{"formula": "lithium tetraiodoindate", "sg": "P2_1/c", "case": "(011) surface plane", "xc": "r2SCAN+rVV10", "IP [eV]": 6.66}
{"formula": "BiTa2S7", "sg": "P2_1/m", "xc": "r2SCAN+rVV10", "volume [Å^3/atom]": 22.1}
{"formula": "BaAgBi", "sg": "P63/mmc", "xc": "r2SCAN+rVV10", "volume [Å^3/atom]": 32.7, "observed": "volume = 32.39 Å³/atom (diffraction)"}
{"formula": "BiOsO4", "sg": "C2/c", "xc": "HSE06", "average altermagnetic spin splitting (HSE06) [eV]": 0.105}
{"formula": "Sn3As2", "sg": "R-3m", "case": "non-spin-polarized", "xc": "r2SCAN+rVV10", "formation energy [eV per atom]": -0.01}
{"formula": "NpPd2Sb", "sg": "Pnma", "xc": "r2SCAN+rVV10", "remark": "the magnetic order is undecided", "maximum local moment m_max [μB]": 3.62, "Js [T]": 0.58, "magnitude of the spin polarisation P at the Fermi energy [%]": 23, "energy advantage of parallel spin alignment over the best alternative arrangement [meV per magnetic atom]": 2}
{"formula": "Hf5MnSb2", "sg": "I4/mcm", "xc": "r²SCAN", "mass per unit volume [g/cc]": 11.95, "energy relative to competing phases [meV per atom]": 5, "cohesive energy per atom [eV per atom]": 5.47, "electronic density of states at the Fermi level N(EF) [per eV per atom]": 0.75}
{"formula": "TiMoN2", "sg": "P6_3/mmc", "xc": "r²SCAN", "K0 [GPa]": 323}
{"formula": "(NH4)5KTa6Cl20", "sg": "Cm", "case": "(010) surface plane", "xc": "r²SCAN", "IP [eV]": 4.31}
{"formula": "PtIn4", "sg": "Im-3m", "xc": "r²SCAN", "volume [Å^3/atom]": 25.3}
{"formula": "Ni4Si3", "sg": "Pmc2_1", "xc": "r²SCAN", "mass per unit volume [g/cc]": 6.63, "energy relative to competing phases [meV per atom]": 20, "cohesive energy per atom [eV per atom]": 5.14, "electronic density of states at the Fermi level N(EF) [per eV per atom]": 0.34}
{"formula": "Zr4W4Re5", "sg": "C2/m", "xc": "r²SCAN", "mass per unit volume [g/cc]": 14.81, "energy relative to competing phases [meV per atom]": 42, "cohesive energy per atom [eV per atom]": 7.36, "electronic density of states at the Fermi level N(EF) [per eV per atom]": 0.60}
{"formula": "HfWO5", "sg": "P-1", "xc": "HSE06+D3", "computed bandgap energy [eV]": 5.03}
{"formula": "HgCdO2", "sg": "Pmma", "case": "(101) surface plane", "xc": "r2SCAN+rVV10", "γ_surf [J m-2]": 0.74}
{"formula": "Pt2SnVSe6", "sg": "Pm", "xc": "r2SCAN+rVV10", "formation energy [eV per atom]": -0.55}
{"formula": "CrAgAl2", "sg": "P4/nmm", "xc": "r²SCAN", "mass per unit volume [g/cc]": 5.64, "energy relative to competing phases [meV per atom]": 142, "cohesive energy per atom [eV per atom]": 3.41, "electronic density of states at the Fermi level N(EF) [per eV per atom]": 0.44}
{"formula": "Mo5P3", "sg": "P6_3/m", "xc": "r2SCAN+rVV10", "formation energy [eV per atom]": -0.44}
{"formula": "BaLu2S4", "sg": "Pnma", "xc": "r²SCAN", "K0 [GPa]": 68}
{"formula": "Mg2Al4ZrSiN8", "sg": "P1", "xc": "AFQMC on cohesion (with the RPA's size correction)", "auxiliary-field QMC cohesive energy E_coh [eV per atom]": 5.67, "proportion of the cohesion energy arising from correlation effects [%]": 36}
{"formula": "Bi2RuO6", "sg": "P-1", "xc": "HSE06", "computed smallest direct gap [eV]": 1.77}
{"formula": "FeCuC", "sg": "P3m1", "xc": "r²SCAN", "volume [Å^3/atom]": 9.8}
{"formula": "Cr2Si", "sg": "I4/mmm", "xc": "r2SCAN+rVV10", "formation energy [eV per atom]": -0.09}
{"formula": "CuPt-ordered In2SbAs", "xc": "r2SCAN+rVV10", "volume [Å^3/atom]": 31.4}
{"formula": "SnVO4", "sg": "Cmmm", "xc": "r2SCAN+U", "formation energy [eV per atom]": -2.19}